Calculated properties

formula	symmetry	case	functional	remark	result	experiment
TiW3	R-3m, No. 166	-	DFT-PBEsol	-	DOS within ~0.2 eV of E_F 0.865 states/eV per atom; ⟨v_F⟩ 4.791 10⁵ m/s; orientationally averaged unscreened plasma frequency 6.668 eV; in-plane Drude plasma frequency 6.432 eV; free-carrier plasma energy in the c direction 7.116 eV; direction-averaged ρλ 6.847 10⁻¹⁶ Ω m²	-
Cs2TlBiBr6	Fm-3m	-	r2SCAN+D3(BJ)	-	calculated minimum direct band gap 2.077 eV	-
PZT 50/50	P4/mmm, No. 123	-	DFT (LDA)	-	calculated minimum direct band gap 1.542 eV	-
indium monoselenide	R3m, No. 160	(0001) biaxial strain, ε = +0.75%	B3LYP	-	calculated band gap E_g 1.10 eV	unstrained InSe (rhombohedral, R3m): band gap = 1.32 eV (indirect)
Cd2SeTe	P3m1	-	Stillinger-Weber (force field)	-	polycrystalline shear modulus in the Voigt-Reuss-Hill approximation 24.31 GPa; VRH Young's modulus 62.29 GPa; C11 80.80 GPa; C12 32.26 GPa; C13 28.70 GPa; C33 86.11 GPa	-
ordered LiI0.5Br0.5	P4/mmm, No. 123	-	DFT-HSE06	-	calculated band gap E_g 5.48 eV	-
wurtzite aluminum antimonide	P63mc, No. 186	-	MACE-MPA-0 (machine-learned potential)	without LO-TO splitting	maximum zone-center phonon frequency (no LO-TO splitting) 278 cm-1	AlSb (F-43m): highest zone-centre phonon = 319 cm⁻¹ (infrared reststrahlen reflectivity)
TiWSi4	Amm2, No. 38	-1% axial strain in the [100] direction	vdW-DF-C09	-	DOS within ~0.2 eV of E_F 0.560 states/eV per atom	-
niobium phosphide	P-6m2, No. 187	(10-10) biaxial strain, ε = -2.25%	optB88-vdW	-	calculated band gap E_g 0.00 eV	unstrained NbP (non-centrosymmetric tetragonal, I41md): band gap = 0 eV (metallic, no gap)
L12 Ag3In	-	-	rev-vdW-DF2	-	DOS within ~0.2 eV of E_F 0.301 states/eV per atom	-
WN	P63/mmc	-	SevenNet-0 (machine-learned potential)	-	polycrystalline shear modulus in the Voigt-Reuss-Hill approximation 131.8 GPa; VRH Young's modulus 356.4 GPa; energy relative to wurtzite -38.51 meV per atom	WN (phase not stated): Young's modulus = 390 GPa (single crystal)
PtGe3Se3Te	P4/mmm, No. 123	-1% axial strain in the [110] direction	DFT-r2SCAN	-	strain-induced change in total energy 0.552 meV per atom; applied uniaxial stress (σ > 0 for tension) -0.776 GPa	-
cubic perovskite CsCdF3	Pm-3m	+3.6% uniaxial strain along [001], other dimensions held	DFT-PBE	-	electron effective mass 0.41 m0	-
La3TaO7	Cmmm	-1% biaxial strain in the (001) plane	DFT-PBE	doubtful	electron effective mass 0.92 m0	-
Fe3Pt2	P4/mmm, No. 123	-	DFT (LDA)	-	DOS within ~0.2 eV of E_F 1.272 states/eV per atom; near-E_F spin polarization -20.21 %; max. atomic spin moment m_s 2.929 Bohr magnetons	-
La2PbSnO6	R-3, No. 148	-	DFT-PBE	-	mean atomic volume 16.5 Å^3/atom	-
Pb2SeTe	R-3m	-	vdW-DF	-	formation energy from the elements -0.57 eV/atom	-
ordered Mg0.5Zn0.5O	P3m1, No. 156	(0001) biaxial strain, ε = +2%	DFT-PBEsol	-	electron effective mass 0.24 m0	-
BaCd2S3	Cmmm, No. 65	lattice fixed to that of SrCd2S3	DFT-PBE	-	DOS within ~0.2 eV of E_F 0.105 states/eV per atom	-
Ru2CoPtSi8	R3m, No. 160	-	PET-OMat-S (machine-learned potential)	-	polycrystalline shear modulus in the Voigt-Reuss-Hill approximation 39.22 GPa; VRH Young's modulus 108.8 GPa; C11 205.2 GPa; C12 125.2 GPa; C13 145.1 GPa; C33 217.9 GPa	-
CdBi2Se4	-	two-dimensional structure	HSE06+D3(BJ)	-	electron affinity χ 4.72 eV	-
YIn3N4	Pm-3m, No. 221	-	PET-OMAD-S (machine-learned potential)	-	polycrystalline shear modulus in the Voigt-Reuss-Hill approximation 100.2 GPa; VRH Young's modulus 248.3 GPa; C11 277.9 GPa; C12 98.98 GPa; C44 108.1 GPa	-
ScZnAlO4	R3m, No. 160	-	PW91	-	electron effective mass 0.41 m0	-
NaMnVF6	P42nm, No. 102	(001) biaxial strain, ε = -0.5%	LAK	-	calculated band gap E_g 0.88 eV	-